{"compound": "NbRh2Al", "space_group": "No. 123", "method": "GGA-PBEsol", "remark": "without LO-TO splitting", "highest-frequency Γ mode without LO–TO splitting [1/cm]": 342}
{"compound": "hexagonal close-packed zinc", "system": "P = 8 GPa", "method": "GGA-PBEsol", "second-order elastic constant C33 [GPa]": 118.4, "second-order elastic constant C44 [GPa]": 45.36, "Voigt-Reuss-Hill Poisson ratio ν_VRH": 0.294, "longitudinal acoustic velocity (polycrystalline average) [km s⁻¹]": 4.918, "transverse acoustic velocity vT in polycrystalline form [km s⁻¹]": 2.657, "elastic Debye temperature θD [K]": 373.1, "expt.": "Zn (P63/mmc) at ambient pressure: C33 = 61 GPa (single crystal, 298 K, adiabatic), C44 = 38.3 GPa (single crystal, 298 K, adiabatic), Poisson's ratio = 0.25 (rolled), longitudinal speed of sound = 4.17 km/s (plate (bulk) velocity), transverse speed of sound = 2.44 km/s (polycrystal, 295 K); Zn (hcp, P63/mmc) at ambient pressure: Debye temperature = 327 K"}
{"compound": "boron nitride", "space_group": "No. 216", "system": "P = 5 GPa", "method": "GGA-PBEsol", "a-axis length [Å]": 3.593, "ρ_calc [g/cm3]": 3.555, "mean nearest-neighbour distance [Å]": 1.556, "smallest first-neighbour distance of boron [Å]": 1.556, "distance from B to its farthest first-shell neighbor [Å]": 1.556, "ΔV/V [%]": -1.255, "expt.": "BN (cubic, F-43m) at ambient pressure: a = 3.616 Å (300 K), density = 3.49 g/cm³ (polycrystal, compact pressed at 2440 C, no residual graphitic BN, water immersion)"}
{"compound": "anti-CdCl2-type Cs2O", "space_group": "R-3m", "system": "at 3 GPa", "method": "GGA-PBEsol", "harmonic average of the effective mass of holes over crystal directions [m_0]": 1.257, "shear modulus (VRH average) [GPa]": 10.08, "E_Hill [GPa]": 27.25, "second-order elastic constant C11 [GPa]": 42.82, "second-order elastic constant C12 [GPa]": 22.74}
{"compound": "lithium borocarbide", "space_group": "No. 194", "method": "GGA-PBEsol", "a-axis length [Å]": 2.740, "lattice constant c [Å]": 6.949, "ρ_calc [g/cm3]": 2.187, "mean nearest-neighbour distance [Å]": 1.838, "smallest first-neighbour distance of lithium [Å]": 2.350, "distance from Li to its farthest first-shell neighbor [Å]": 2.350, "expt.": "a = 2.75, c = 7.054 Å (Rietveld refinement of powder diffraction)"}
{"compound": "ordered Mg0.5Cd0.5Te", "space_group": "No. 156", "method": "GGA-PBEsol", "second-order elastic constant C33 [GPa]": 62.99, "second-order elastic constant C44 [GPa]": 10.39, "Voigt-Reuss-Hill Poisson ratio ν_VRH": 0.357, "longitudinal acoustic velocity (polycrystalline average) [km s⁻¹]": 3.384, "transverse acoustic velocity vT in polycrystalline form [km s⁻¹]": 1.595, "elastic Debye temperature θD [K]": 165.3}
{"compound": "antifluorite rubidium sulfide", "space_group": "No. 225", "method": "GGA-PBEsol", "frequency of the lowest Γ-point optical mode (negative values denote imaginary frequencies) [1/cm]": 82.11, "mean high-frequency relative permittivity": 3.267, "isotropically averaged refractive index n(λ → ∞)": 1.807, "birefringence Δn (ne − no)": 0.000}
{"compound": "lithium niobite", "space_group": "No. 194", "method": "GGA-PBEsol", "remark": "doubtful", "lattice thermal conductivity (κxx + κyy + κzz)/3 at 300 K [W/m·K]": 21.60, "κL (⊥ c, 300 K) [W/m·K]": 29.85, "c-axis phonon thermal conductivity κph at T = 300 K [W/m·K]": 5.117, "directionally averaged lattice thermal conductivity at 300 K without isotope scattering [W/m·K]": 21.96}
{"compound": "ScSe", "space_group": "P63/mmc", "system": "on the lattice of ScTe", "method": "GGA-PBEsol", "mean nearest-neighbour distance [Å]": 2.908, "Se-site bond length averaged over the 6 nearest neighbours [Å]": 2.908}
{"compound": "CdZnSeTe", "space_group": "P3m1", "method": "PET-OMAD-S (machine-learned potential)", "shear modulus (VRH average) [GPa]": 17.61, "E_Hill [GPa]": 47.00, "second-order elastic constant C11 [GPa]": 68.18, "second-order elastic constant C12 [GPa]": 35.87, "second-order elastic constant C13 [GPa]": 32.09, "second-order elastic constant C33 [GPa]": 92.79}
{"compound": "barium monosilicide", "space_group": "No. 63", "method": "r²SCAN", "remark": "doubtful", "average Fermi velocity [10⁵ m/s]": 2.771}
{"compound": "alpha-germanium telluride", "space_group": "No. 160", "system": "(0001) biaxial strain, ε = +1%", "method": "rSCAN", "ΔE vs. the undeformed cell [meV/atom]": 1.573, "average in-plane normal stress (+ tensile, − compressive) [GPa]": 0.897}